Computed values

- Mg3Cd2O5 (space group R-3m): MACE-MPA-0 (machine-learned potential) volume 11 Å³/atom
- GeSi$_{3}$C$_{3}$Sn (space group P3m1): PET-OMat-S (machine-learned potential) bulk modulus 130 GPa
- gallium nitride, +3.6% biaxial strain in the (0001) plane: GGA-PBE lattice constant a 3.335 Å, lattice constant c 5.163 Å, density 5.592 g/cm³, mean distance to the nearest neighbour 1.982 Å, shortest distance from Ga to its first shell of neighbours 1.982 Å, longest distance from Ga to its first shell of neighbours 2.017 Å [experiment: unstrained GaN (P63mc): density 6.1 g/cm³ (298 K); unstrained GaN (hexagonal, P63mc): a = 3.19, c = 5.19 Å]
- SrCoSeO$_{2}$ (space group P4/mmm): PET-OMat-S (machine-learned potential) volume 16 Å³/atom
- Tl$_{2}$Cu$_{2}$SnS$_{4}$ (space group Ibam), +1.2% biaxial strain in the (100) plane: GGA-PBEsol volume 22 Å³/atom [experiment: unstrained Tl2Cu2SnS4 (Ibam): volume 22.58 Å³/atom (175 K, diffraction)]
- ZrTi3O8 (space group Cmmm), +3% shear strain between [100] and [010]: GFN1-xTB (tight binding) (remark: without LO-TO splitting) highest zone-center phonon 682 cm-1
- Ag$_{3}$Cu$_{4}$Al$_{5}$ (space group Cmm2): GGA-PBE density of states within about 0.4 eV of the Fermi level 0.286 states/eV per atom
- CFTSe (space group I$\bar{4}$2m), +1.5% biaxial strain in the (001) plane: r²SCAN computed band gap 0.0 eV [experiment: Cu2FeSnSe4 (stannite, I-42m): optical gap 1.05 eV (approximate, film grown at 350 C, UV-visible spectrophotometry)]
- arsenic trisulfide (space group C2/m): PBE+D3(BJ) lowest optical phonon at the zone centre (negative if imaginary) 61.94 cm⁻¹
- Ti$_{2}$TaAlC$_{2}$ (space group P6$_{3}$/mmc), -2.4% biaxial strain in the (0001) plane: PET-OMat-S (machine-learned potential) volume 13 Å³/atom
- YSc$_{2}$InN$_{4}$ (space group I$\bar{4}$m2), +1% biaxial strain in the (001) plane: LAK computed smallest direct gap 1.398 eV
- zinc telluride, +0.8% biaxial strain in the (001) plane: GW (G0W0@PBE) computed smallest direct gap 2.183 eV [experiment: unstrained ZnTe (F-43m): band gap 2.2 eV (approximate)]
- CuSe$_{3}$ (space group P4/mmm): GGA-PBE volume 23 Å³/atom
- Cs$_{2}$InYBrCl$_{5}$ (space group I4mm): GGA-PBE computed band gap 3.5 eV
- zinc-blende hafnium carbide (space group F$\bar{4}$3m), +3% uniaxial strain along [001]: GGA-PBE (remark: doubtful: the gap is so narrow that the bands may be inverted) hole mass (harmonic mean over directions) 0.806 m_e
- Ba$_{2}$TiSnO$_{6}$ (space group P4/mmm), +2.4% uniaxial strain along [001]: r²SCAN lattice constant a 5.711 Å, lattice constant c 4.176 Å, density 6.549 g/cm³, mean distance to the nearest neighbour 2.180 Å, shortest distance from Ti to its first shell of neighbours 1.968 Å, longest distance from Ti to its first shell of neighbours 2.088 Å